First-principles data

crystal  symmetry  system  method  remark  result  measured
BaTa2O6  Pbam  -  DFT (r2SCAN)  -  compression modulus 137 GPa  -
CdBe4Te5  Pmn21  -  r²SCAN+rVV10  -  net magnetic moment μ 0.00 μB per atom  -
Zr6Ru6OsAl(11-20) surface  R-3  -  DFT (r2SCAN)  -  workfunction 3.73 eV  -
CsMgF3(2 1 0) surface  Pm-3m  -  r²SCAN+rVV10  -  surface energy γ 0.58 J/m²  -
Y2O2Se  P-3m1  -  the study of doping limits (r²SCAN, against HSE06's band edges)  -  EC − EF at the n-type doping limit -0.65 eV; p-type doping limit relative to the valence band maximum -0.51 eV; lesser of the p-type doping limit above EV and the n-type doping limit below EC -0.65 eV  -
Ni13Pd4PtIn6N4(1 0 0) surface  Pmm2  no spin  DFT (r2SCAN)  -  surface energy γ 1.34 J/m²  -
Na2W4O13  P-1  -  DFT (r2SCAN)  -  compression modulus 64 GPa  -
Mo3Au2N2(0001) surface  P63/mmc  -  the study of adsorption in HSE06 (starting from r²SCAN's structures)  -  adsorption energy E_ads of CO calculated with the HSE06 hybrid functional -0.44 eV  -
YOI  P4/nmm  -  r²SCAN+U, at the ground state's structure  -  estimated energy separation from the Ce³⁺ 5d state to the conduction band minimum 0.68 eV  -
Ba2CuTaNb2O10  P4/mmm  -  hybrid DFT (HSE06)  -  computed Eg^dir 2.77 eV  -
Ti2Si3Se  Cmcm  -  r²SCAN+rVV10  -  shear modulus 97 GPa; elastic modulus (E) 230 GPa  -
ScZnPO  R-3m  H at an interstitial site  a hydrogen-like model (on r²SCAN's band mass)  a hydrogen-like estimate  acceptor CTL w.r.t. VBM 0.01 eV; deepest defect level measured from the nearest band edge 0.01 eV  -
InSnSbTe  R3m  -  r²SCAN+rVV10  -  V/N 29.1 Å³ per atom  -
Li3B13N14(6 0 -1) surface  Pm  -  r²SCAN+rVV10  may be polar  surface energy γ 0.27 J/m²  -
Cs2MgGeTe2Se2  C2  -  HSE06+D3  -  enthalpy of formation -0.98 eV/atom  -
Na2NiN  P-3m1  -  DFT (r2SCAN)  -  V/N 15.4 Å³ per atom  -
ScAlO3  P63/mmc  -  DFT (r2SCAN)  -  shear modulus 112 GPa; elastic modulus (E) 285 GPa  ScAlO3 (perovskite, Pnma): shear modulus = 140 GPa (isotropic aggregate)
Cu3Ta7O19(10-11) surface  P63/m  -  DFT (PBEsol)  may be polar  surface energy γ 1.33 J/m²  -
K8Zn8Mo12O47(O2)  P1  -  DFT (r2SCAN)  -  net magnetic moment μ 0.00 μB per atom  -
Ca4SnO2  Pnma  -  DFT (r2SCAN)  -  shear modulus 21 GPa; elastic modulus (E) 54 GPa  -
CoAs2O6  P-31m  -  r²SCAN+U  -  density ρ 5.66 g/cm3; decomposition energy ΔEd (compound minus competing phases) -58 meV/atom  -
CaCdSi2N4  I-4  -  hybrid DFT (HSE06)  -  net magnetic moment μ 0.00 μB per atom  -
MgAl2TiO6  R3  -  r²SCAN+U  -  enthalpy of formation -3.28 eV/atom  -
CuBSe2  Pna21  H at an interstitial site  the study of a defect (r²SCAN, against HSE06's band edges)  -  defect formation enthalpy at mid-gap EF under the growth conditions most favourable to the defect 1.06 eV  -
Mg3Al2Si3O12  Ia-3d  -  hybrid DFT (HSE06)  -  computed band gap Eg 7.08 eV  band gap = 8.7 eV (pyrope, 300 K, normal-incidence specular reflectance)
Sr3LaO4(1 1 1) surface  P4/mmm  -  r²SCAN+rVV10  -  surface energy γ 0.86 J/m²  -
Ni2PdGa3  Cmmm  -  DFT (r2SCAN)  -  enthalpy of formation -0.42 eV/atom  -
Cu16Zn8InSn7HTe7Se24  Cm  -  HSEsol  -  V/N 23.6 Å³ per atom  -
MgFe6Ge6  P6/mmm  -  DFT (r2SCAN)  -  highest magnetic moment on any atom 2.49 Bohr magnetons; saturation magnetisation μ_0M_s 0.00 T; spin polarization ratio at the Fermi energy (absolute value) 0.00 %; energy of the lowest non-ferromagnetic order relative to the ferromagnetic state -32 meV per magnetic atom  ordered moment = 1.59 μB (for Fe, powder neutron diffraction)
Mg2SnI6  R3m  -  r²SCAN+rVV10  -  V/N 36.5 Å³ per atom  -
Ni40IrTe32  Pm  -  DFT (r2SCAN)  -  shear modulus 31 GPa; elastic modulus (E) 78 GPa  -
CaReO4(0 1 0) surface  Cmcm  -  DFT (r2SCAN)  on (010), nearest to O  activation barrier Ea for dissociative adsorption of H2(g) calculated with the r2SCAN functional 1.5 eV; ΔE‡_diss(H2*, r²SCAN) 1.59 eV; TS energy for H2 bond scission calculated with the r2SCAN meta-GGA 1.50 eV  -